Computed values

ReSb5O12(SO4)4 (space group R3); DFT-HSE06; calculated min. direct gap: 3.10 eV; calculated band gap with SOC: 2.84 eV
ordered Cd0.2Zn0.8Se (space group I-4, No. 82); DFT-HSE06; calculated min. direct gap: 2.24 eV; calculated band gap with SOC: 2.10 eV; vs observed: Cd0.2Zn0.8Se (alloy, zincblende, F-43m): band gap 2.37 eV (film, 300 K, spectroscopic ellipsometry)
Li2CaMo6Se8 (space group P1, No. 1); DFT-r2SCAN; calculated min. direct gap: 1.37 eV
Sr5Bi3O (space group I4/mcm); DFT-HSE06; calculated min. direct gap: 0.13 eV